Simulation summary

Formula  Space group  Case  Functional  Remark  Result  expt.
ZnO  #166  on the lattice of NiO  DFT (PBEsol)  -  shear modulus (Hill average) 95.50 GPa; Young's modulus (Hill average) 259.1 GPa; elastic constant C13 246.9 GPa; elastic constant C33 408.5 GPa; elastic constant C44 108.9 GPa; Poisson's ratio (Hill average) 0.357  unstrained ZnO (P63mc): shear modulus = 45.6 GPa (polycrystal, 298 K), Young's modulus = 123 GPa (298 K, isotropic average from single-crystal elastic constants), Poisson's ratio = 0.358 (single crystal)
petedunnite (ZnCaSi2O6)  -  -  DFT (PBEsol)  -  volume 11.1 Å³/atom  volume = 11.10 Å³/atom (298 K, diffraction)
α-AlNaO2  #166  -2.4% biaxial strain in the (0001) plane  DFT (PBE)  without LO-TO splitting  top optical phonon 684 cm-1  -
spinel In2CdO4  -  -  DFT-LDA  -  volume 13.7 Å³/atom  volume = 13.75 Å³/atom (diffraction)
corundum-type In2O3  -  -  MACE-MPA-0 (machine-learned potential)  -  volume 13.2 Å³/atom  volume = 12.61 Å³/atom (diffraction)
K2SnCl6  Fm-3m  at 1 GPa  HSEsol  -  calculated smallest direct gap 3.516 eV  -
TiCo4Ge  #187  -  MACE-MPA-0 (machine-learned potential)  -  shear modulus (Hill average) 48.90 GPa; Young's modulus (Hill average) 135.6 GPa; elastic constant C11 302.9 GPa; elastic constant C12 170.6 GPa; elastic constant C13 121.6 GPa; elastic constant C33 355.7 GPa  -
wurtzite InP  #186  +1% uniaxial strain along [0001]  GW (G0W0@PBE)  -  calculated smallest direct gap 1.052 eV  InP (P63mc): band gap = 1.42 eV (nanostructure, 300 K, photoluminescence)
NbTaC2  #164  -  revTPSS  -  density of states within about 0.2 eV of the Fermi level 0.465 states/eV per atom; mean Fermi velocity 4.219 10⁵ m/s  -
IrNi3Si8  R-3m  -  MACE-MPA-0 (machine-learned potential)  -  volume 14.0 Å³/atom  -
Al3In5N8  #1  -  PET-OMat-S (machine-learned potential)  -  volume 13.8 Å³/atom  -
WMoN2  P-3m1  +1% biaxial strain in the (0001) plane  PET-OMat-S (machine-learned potential)  -  energy relative to the unstrained cell 4.133 meV/atom; mean in-plane stress, positive in tension 6.411 GPa  -